Cd₂SnSiBi₄ [I4̄] was studied in MACE-MPA-0 (machine-learned potential), where its highest zone-centre vibration of the computed cell equals 250.6 cm⁻¹.
rhenium diboride (ReB₂) [R3̄m] (+1.6% biaxial strain in the (10-10) plane) was studied in DFT-r2SCAN (remark: without LO-TO splitting), where its highest zone-center phonon frequency equals 857 cm⁻¹.
In₂Al₄Se₅S [Cm] was studied in r2SCAN+D3(BJ), where its mean distance from S to its nearest neighbour equals 2.327 Å and its mean distance from Se to its nearest neighbour equals 2.423 Å.
gamma-TiCu was studied in optB88-vdW, where its density of states within about 0.2 eV of the Fermi level equals 0.619 states/eV per atom and its mean Fermi velocity equals 3.857 10⁵ m/s.
K₂CdSiO₄ [I4̄] was studied in vdW-DF3-opt2, where its computed smallest direct gap equals 3.089 eV.
Sc2InAlN4 [Pm] (+2% uniaxial strain along [010]) was studied in DFT-r2SCAN, where its energy relative to the unstrained cell equals 2.485 meV/atom and its uniaxial stress, positive in tension equals 2.863 GPa.
LiHgBiF₆ [P3] (+0.5% uniaxial strain along [0001]) was studied in DFT-r2SCAN, where its lowest optical phonon at the zone centre (negative if imaginary) equals 48.11 cm⁻¹, its mean electronic relative permittivity equals 3.194, its long-wavelength refractive index (mean over directions) equals 1.787 and its birefringence (extraordinary less ordinary index) equals 0.040.
Within DFT-r2SCAN, WTiS3Te [P3m1] is found to have a density of states within about 0.2 eV of the Fermi level of 0.441 states/eV per atom and a largest spin moment on one atom of 0.057 μB.
Ga₅N₂P₂As [R3m] (on the lattice of Al5N2P2As) was studied in DFT-PBEsol (remark: without LO-TO splitting), where its highest zone-center phonon frequency equals 619 cm⁻¹.
Ba₂CuO₂F [R3̄m] was studied in DFT-HSE06, where its formation energy equals -2.47 eV per atom.
CrWMo2Pt8 [I4/mmm] was studied in DFT-PBEsol, where its density of states within about 0.4 eV of the Fermi level equals 0.748 states/eV per atom, its spin polarisation near the Fermi level equals 3.15 %, its shear modulus (Hill average) equals 126.7 GPa, its Young's modulus (Hill average) equals 330.5 GPa, its highest zone-centre vibration of the computed cell equals 263.1 cm⁻¹ and its largest spin moment on one atom equals 1.065 μB.
Within SCAN, AgCu [Pm-3m] is found to have a formation energy of 0.12 eV per atom.
Within DFT-r2SCAN, CdCu₂SiSe₄ [I4̄2m] is found to have a mean electron effective mass of 0.11 electron masses.
Within PET-OMat-S+D3(BJ) (machine-learned potential), tetradymite (Te₂Bi₂S) [R3̄m] is found to have a volume of 30.6 Å³ per atom. Experiment gives Te2Bi2S (R-3m) a volume of 32.29 Å³/atom (diffraction).
Within DFT-r2SCAN, InGaAlN3 [P3m1] (at 5 GPa) is found to have a lowest optical phonon at the zone centre (negative if imaginary) of 90.81 cm⁻¹, a mean lattice thermal conductivity at 300 K of 75.99 W/(m K), a lattice thermal conductivity across the c axis at 300 K of 91.39 W/(m K), a lattice thermal conductivity along the c axis at 300 K of 45.20 W/(m K) and a mean lattice thermal conductivity at 300 K with a single isotope of each element of 78.43 W/(m K).
Within DFT-PBEsol, ScHfIr₂ [P4/mmm] (remark: without LO-TO splitting) is found to have a highest zone-center phonon frequency of 276 cm⁻¹.
MgZnCl₄ [I4̄] was studied in DFT-PBEsol, where its highest zone-centre vibration of the computed cell equals 371.9 cm⁻¹ and its energy of mixing from ZnCl2 and MgCl2 in the I-42d structure equals 0.651 meV/atom.
BaRhCoAs₂ [I4̄m2] was studied in PET-OMat-S (machine-learned potential) (remark: without LO-TO splitting), where its highest zone-center phonon frequency equals 257 cm⁻¹.
MgZnSn₂Se₃Te [Cm] was studied in HSE12s, where its hole mass (harmonic mean over directions) equals 0.292 m_e.
Al₂Se₅ [I4/m] (-2% uniaxial strain along [100]) was studied in PET-MAD-S 1.6 (machine-learned potential), where its energy relative to the unstrained cell equals 1.689 meV/atom and its uniaxial stress, positive in tension equals -1.074 GPa.
Within DFT-PBEsol, diamond (carbon) (+2.25% shear strain between [001] and [110]) is found to have a lowest optical phonon at the zone centre (negative if imaginary) of 1277 cm⁻¹, a mean electronic relative permittivity of 5.882 and a long-wavelength refractive index (mean over directions) of 2.425. Experimentally, unstrained C (diamond, Fd-3m) has an electronic permittivity of 5.5 (table mostly at 300 K) and a refractive index of 2.42 (visible light).
Within vdW-DF3-opt1, CdZn₃Te₂Se₂ [Amm2] is found to have a mean electron effective mass of 0.07 electron masses.
Within HSE06+BSE, TlSbF₄ [C2] (+2% biaxial strain in the (001) plane) is found to have a binding energy of the lowest direct exciton of 1.302 eV, an energy of the lowest bright exciton of 4.135 eV and a refractive index at 589 nm with excitons of 1.855.
BaRh₂Ge₂ [I4/mmm] (on the lattice of BaAg2Ge2) was studied in PBEsol+DMFT, where its largest lasting moment of a d shell in the paramagnet equals 0.124 μB, its largest instantaneous moment of a d shell equals 1.156 μB and its mass enhancement of the quasiparticles equals 1.125.
CaLaNi [I4mm] was studied in DFT-PBEsol (remark: doubtful), where its mean Fermi velocity equals 2.620 10⁵ m/s.
Within rev-vdW-DF2, 3C-germanium carbide is found to have a volume of 12.4 Å³ per atom.
Within EAM (force field), Pt₂Au [I4/mmm] is found to have a lowest optical phonon at the zone centre (negative if imaginary) of 68.92 cm⁻¹.
Within DFT (LDA), Mg₂Zn₂S₃Te [P3m1] (remark: doubtful: the gap is so narrow that the bands may be crossed or inverted) is found to have a computed smallest direct gap of 0.043 eV.
Within DFT-HSE06, In₂B₄P₃Sb₃ [P3m1] is found to have a computed band gap of 0.33 eV.
Sr2MgCrO6 [I4/m] was studied in DFT-PBEsol, where its lowest optical phonon at the zone centre (negative if imaginary) equals 43.56 cm⁻¹.
NbSiAs [P4/nmm] was studied in r2SCAN+rVV10, where its volume equals 16.1 Å³ per atom. Measurements on it find a volume of 16.04 Å³/atom (diffraction).
Within HISS, AgNi₂Ga [P4/mmm] is found to have a density of states within about 0.2 eV of the Fermi level of 0.201 states/eV per atom.